First-principles data

Compound, Space group, System, Theory, Remark, Result, experiment
Mg3Li2Au, P-3m1, "+1.5% biaxial strain in the (10-10) plane, other dimensions held", GGA-PBEsol, -, mean nearest-neighbour (NN) spacing 2.800 angstrom; smallest first-neighbour distance of lithium 2.771 angstrom; longest Li bond length in the first coordination shell 3.450 angstrom, -
Al₄Ni₃Pt, No. 146, +0.5% uniaxial strain along [0001], GGA-PBEsol, -, a-axis length 6.572 angstrom; lattice constant c 8.146 angstrom; density 7.832 g/cm^3; mean nearest-neighbour (NN) spacing 2.422 angstrom; smallest first-neighbour distance of nickel 2.412 angstrom; longest Ni bond length in the first coordination shell 2.900 angstrom, -
Ir2NiAgAl4, Cmmm, -, GGA-PBEsol, -, cell volume per atom 13.6 Å3/atom, -
AlSc₃N₄, No. 65, -, GGA-PBEsol, doubtful: the gap is so narrow that the bands may be crossed or inverted, computed electronic band gap 0.14 eV, -
BC8 C, -, -, PET-OMat-S (machine-learned potential), -, G_Hill 528.9 GPa; Young's modulus E in the Hill approximation 1093 GPa; energy relative to the R-3 phase -111.1 meV per atom; VRH Poisson's ratio 0.033; empirically estimated Vickers hardness 79.87 GPa; longitudinal acoustic velocity (polycrystalline average) 17.59 km/s, "C (diamond, Fd-3m): shear modulus = 535.7 GPa (isotropic polycrystal average), Young's modulus = 1000 GPa, Poisson's ratio = 0.07 (indenter), Knoop hardness = 7000 kgf/mm² (natural), longitudinal speed of sound = 18000 m/s"
Ir₈GeSi₇, No. 146, -, HSE, "doubtful: the step to a band edge, which was taken from another method's bands, may not hold here", computed electronic band gap 0.00 eV, -
SnCuPd₂, No. 156, -, GGA-PBE, -, enthalpy of formation 0.02 eV/atom, -
Nb₃TaAs₂P₂, No. 8, +0.8% uniaxial strain along [100], GGA-PBE, -, DOS within ~0.2 eV of E_F 0.165 states/eV per atom; total energy per atom referenced to zero strain 0.600 meV per atom; uniaxial stress σ (positive in tension) 1.537 GPa, -
PtCoHfSi₂, No. 119, -, GGA-PBE, -, enthalpy of formation -0.74 eV/atom, -
Sb₂Te₃, No. 62, +3% biaxial strain in the (100) plane, PBE+D3(BJ), doubtful, m_e* 0.13 m_0, -
CrNaO₂, No. 12, -, DFT-LDA, -, a-axis length 4.939 angstrom; lattice parameter b 2.942 angstrom; lattice constant c 5.507 angstrom; density 4.674 g/cm^3; mean nearest-neighbour (NN) spacing 2.051 angstrom; cell angle beta (conventional cell) 108.2 deg, -
PtTe₂, No. 205, -, PET-OMat-S (machine-learned potential), -, longitudinal acoustic velocity (polycrystalline average) 3.332 km/s; shear sound speed (polycrystalline) 1.361 km/s; Debye temperature from elastic wave velocities 157.1 K, -
Ti₂PbSrO₆, No. 107, -, rev-vdW-DF2, doubtful, directional harmonic mean hole mass ⟨1/m_h*⟩⁻¹ 1.005 m_0, -
LuAl3O6, R3, -, r²SCAN, -, m_e* 0.42 m_0, -
Nb₂Ta₂HfC₅, No. 166, -4.5% biaxial strain in the (0001) plane, r²SCAN, -, DOS within ~0.2 eV of E_F 0.291 states/eV per atom, -
chalcopyrite SnZnSb₂, -, +1.6% uniaxial strain along [001], r²SCAN, doubtful: so small a gap may close between the k-points, computed electronic band gap 0.08 eV, unstrained SnZnSb2 (I-42d): band gap = 0.4 eV